First-principles data

MoPt₂ (space group I4/mmm, tetragonal) | SevenNet-l3i5 (machine-learned potential) (remark: doubtful: it relaxed to a cell whose proportions differ from the given one's by over 8%) | C44: 99.96 GPa | VRH Poisson's ratio: 0.397 | longitudinal acoustic velocity (polycrystalline average): 4.268 km s⁻¹ | transverse acoustic velocity v_T in polycrystalline form: 1.765 km s⁻¹ | θ_D from the mean sound velocity: 237.8 K
hcp Ag (space group P6₃/mmc, hexagonal) | SevenNet-l3i5 (machine-learned potential) | C44: 19.31 GPa | VRH Poisson's ratio: 0.389 | longitudinal acoustic velocity (polycrystalline average): 3.492 km s⁻¹ | transverse acoustic velocity v_T in polycrystalline form: 1.487 km s⁻¹ | θ_D from the mean sound velocity: 190.8 K; vs measured: Ag (Fm-3m): transverse speed of sound 1.61 km/s (polycrystal, 295 K); Ag (fcc, Fm-3m): Poisson's ratio 0.37 (298 K); Ag (phase not stated): longitudinal speed of sound 3.65 km/s (bulk (plate) velocity), Debye temperature 216 K (from elastic constants, from sound speed)
TiZnGa (space group P6₃/mmc, hexagonal) | PET-MAD-S 1.6 (machine-learned potential) | C44: 72.49 GPa | VRH Poisson's ratio: 0.239 | longitudinal acoustic velocity (polycrystalline average): 5.280 km s⁻¹ | transverse acoustic velocity v_T in polycrystalline form: 3.093 km s⁻¹ | θ_D from the mean sound velocity: 412.4 K
BaCoRhAs₂ (space group I-4m2, tetragonal) | PET-OMat-S (machine-learned potential) | C44: 30.85 GPa | frequency of the highest optical mode at Γ in the computed cell: 257.1 cm^-1 | VRH Poisson's ratio: 0.317 | longitudinal acoustic velocity (polycrystalline average): 3.685 km s⁻¹ | transverse acoustic velocity v_T in polycrystalline form: 1.908 km s⁻¹ | θ_D from the mean sound velocity: 230.4 K